orthorhombic LaGaO3: calculated and measured properties

Volume. Calculations give 11.82 Å³/atom with r²SCAN, 11.47 Å³/atom with HSE06+D3, 11.82 Å³/atom with vdW-DF-cx, 11.73 Å³/atom with r2SCANh, 11.82 Å³/atom with r2SCAN+U, 12.23 Å³/atom with CHGNet 0.3.0 (machine-learned potential), 11.8 Å³/atom with HSE06, 11.98 Å³/atom with revPBE+D3, 11.95 Å³/atom with r2SCAN, at 300 K with vibrations, 12.35 Å³/atom with BEEF-vdW, 12.24 Å³/atom with PBE, 11.38 Å³/atom with LDA, 11.97 Å³/atom with PBE+D3 and 11.74 Å³/atom with PBEsol. Measurements give 11.74 Å³/atom (diffraction).

Density. Calculations give 7.2 g/cm³ with derived from the RPA on the volume (on PBEsol's orbitals), 7.25 g/cm³ with r2SCAN+rVV10, 6.95 g/cm³ with PBE, 7.21 g/cm³ with r2SCAN+U, 7.23 g/cm³ with HSE06, 7.248 g/cm³ with PBEsol, 7.42 g/cm³ with HSEsol, 7.35 g/cm³ with r2SCAN0 and 7.21 g/cm³ with r²SCAN. In the lab it is 7.208 g/cm³ (perovskite, from unit-cell volume).

Bulk modulus. Calculations give 178 GPa with HSE06, 134 GPa with vdW-DF2, 146 GPa with PET-OMat, Reuss's bound at 300 K, on a structure that the potential relaxed and DFT didn't, 180 GPa with r²SCAN, 187 GPa with LDA, 172 GPa with r2SCAN, Reuss's bound at 300 K, 179 GPa with PBE0, 155 GPa with PBE, 178 GPa with r2SCAN, under hydrostatic pressure, 172 GPa with PBEsol, 153 GPa with PBE, under hydrostatic pressure, 186 GPa with r2SCANh, 154 GPa with rVV10 and 185 GPa with r2SCAN+rVV10. In the lab it is 165 GPa (second-order Birch-Murnaghan fit to published V-P data).